First-principles data

Formula  Symmetry  System  experimental value  Method  Remark  Result
Ta3W2  C2/m  -  -  PBEsol  -  lowest zone-center optical phonon frequency (negative if imaginary) 112.1 cm⁻¹
Ru4Zn3Sn  I4/mmm  -  -  HSE06  -  electronic DOS in a window of about ±0.2 eV centered on the Fermi energy 0.877 states/eV per atom; isotropic shear modulus μ (Hill approximation) 79.14 GPa; aggregate Young's modulus Y (VRH) 210.1 GPa; C11 345.0 GPa; C12 92.86 GPa; C13 165.9 GPa
alpha-N  Pa-3, No. 205  -  N2 (Pa-3): refractive index 1.22 (film, at 632.8 nm, 20 K)  G0W0+BSE  -  EB of the lowest-lying direct exciton 6.426 eV; spectral position of the lowest-energy bright exciton 12.30 eV; refractive index at 589 nm including excitonic effects 1.294
CoCuPt4Ru2  P4/mmm, No. 123  under biaxial strain of -1.5% in the (001) plane, other dimensions fixed  -  rVV10  -  electronic DOS in a window of about ±0.2 eV centered on the Fermi energy 1.105 states/eV per atom; spin polarization around the Fermi energy -12.83 %; maximum local spin moment 1.909 Bohr magnetons; magnetocrystalline anisotropy energy (MAE, easy axis positive) -0.186 meV per atom; volumetric magnetocrystalline anisotropy Kmc (positive for easy axis, negative for easy plane) -2.087 MJ/m³; orbital magnetic moment μL of the most magnetic species 0.057 Bohr magnetons
BaCl6Te  C2, No. 5  -  -  PBEsol  -  conduction-band effective mass 0.56 m₀
O6Pb2SnZr  P4mm, No. 99  -  -  MACE-MPA-0 (machine-learned potential)  -  enthalpy of formation -2.06 eV atom⁻¹
AgGeSeF  P4/nmm  -  -  optB88-vdW  -  harmonic average of the effective mass of holes over crystal directions 0.446 m₀
dolomite CaMgC2O6  R-3  -0.8% uniaxial strain along [11-20]  -  PBEsol  -  calculated electronic band gap 5.07 eV
InRhU  P-62m, No. 189  ε_biax = +0.5% in the (0001) plane  -  r2SCAN  -  net magnetic moment μ 0.77 μ_B/atom
thortveitite-type In2O7Si2  -  uniaxial [001] strain of -1%  -  HSE06@PBE  -  calculated minimum vertical band gap 4.694 eV
Cd4Cu2S5O  C2/m  at 7.5 GPa  -  HSE06  -  electronic DOS in a window of about ±0.4 eV centered on the Fermi energy 0.111 states/eV per atom
Fe4MnV5  P4/mmm, No. 123  ε_biax = +1.5% in the (001) plane  -  MGGAC  doubtful  net magnetic moment μ 0.32 μ_B/atom
RuCoAg2Al6  P3m1  -  -  r2SCAN  -  density ρ 5.644 g/cm^3; mean distance to the closest neighbouring atom 2.498 Å; length of lattice vector a 4.199 Å; c-axis lattice parameter 10.36 Å; average distance from the Ag site to its 11 nearest neighbors 2.734 Å
C4FeO4  Ibam, No. 72  -  -  r2SCAN+rVV10  -  calculated electronic band gap 2.35 eV
BeHgMgS3  Imm2, No. 44  -  -  MACE-MPA-0 (machine-learned potential)  -  enthalpy of formation -0.79 eV atom⁻¹
Cu4GeSnTe6  Cm, No. 8  -  -  PBEsol  -  volume per atom 27.1 A^3/atom
CF4  C2/c, No. 15  pressure: 8 GPa  CF4 (C2/c) at ambient pressure: volume 13.28 Å³/atom (diffraction)  vdW-DF2  -  volume per atom 9.6 A^3/atom
Ag3AuIn8  I4122, No. 98  -  -  r2SCAN  -  density ρ 8.883 g/cm^3; mean distance to the closest neighbouring atom 2.917 Å; length of lattice vector a 9.635 Å; c-axis lattice parameter 11.59 Å
C4H4N8O2  P21/c, No. 14  uniaxial [001] strain of +1.2%  -  r2SCAN+D3(BJ)  -  calculated electronic band gap 2.42 eV
BeCdHg4Te8Zn2  Cm, No. 8  -  -  PBEsol  -  volume per atom 31.1 A^3/atom
Bi2Cs2Pt  Cmcm, No. 63  -  -  revTPSS  -  conduction-band effective mass 0.21 m₀
FeLa2Te  R-3m, No. 166  -  -  r2SCAN  -  incompressibility 43 GPa
LaSn  Cmcm, No. 63  strained +3% in shear between [100] and [010]  -  r2SCAN  -  electronic DOS in a window of about ±0.2 eV centered on the Fermi energy 0.748 states/eV per atom; average vF 3.512 10⁵ m/s; energy difference ΔE with respect to the unstrained lattice 2.575 meV per atom; shear stress τ 0.855 GPa
Hg5MgS6  R32, No. 155  lattice parameters set to MgHg5Se6 values  -  PBE0  doubtful  calculated electronic band gap 1.17 eV